ordered Sc0.5Al0.5N [P-4m2], neutral aluminum vacancy (V_Al), 32 atoms per supercell by DFT-PBE => average outward displacement of the defect's nearest neighbors 0.444 Å, max. displacement of host atoms 0.450 Å
ordered Cd0.5Hg0.5S0.5Te0.5 (11-20) surface [P3m1], t_film = 6.6 Å by DFT (LDA) => electron affinity 4.44 eV
hexagonal sodium bismuthide (0001) surface [P63/mmc], t_film = 14.4 Å by DFT-HSE06 => theoretical band-gap energy 0.46 eV [measured: Na3Bi (6-layer polytype, P63/mmc): band gap = 0.07 eV (film, 4 layers, 4.5 K, scanning tunnelling spectroscopy)]
molybdenum monoarsenide (11-20) surface [P63/mmc], t_film = 8.3 Å by DFT-PBEsol => mean nearest-neighbour distance 2.423 Å, film thickness (nucleus to nucleus) 7.608 Å, shortest interatomic contact 2.313 Å
Na2HgSn (110) surface [F-43m], t_film = 7.6 Å by DFT-PBEsol => work function 2.53 eV
ordered Sn0.5Ge0.5 [P63mc], substitutional aluminum on the tin site (Al_Sn), sublattice concentration 1/18 by DFT (LDA) (remark: doubtful: it includes the strain energy of another functional's geometry) => energy of substitution -0.05 eV
ScGe2GaTe5 [P3m1] by r2SCAN+rVV10 => V/N 27.5 A^3/atom
AgInAsI (11-20) surface [R3m], t_film = 4.3 Å by DFT (LDA) => surface formation energy 0.36 J/m^2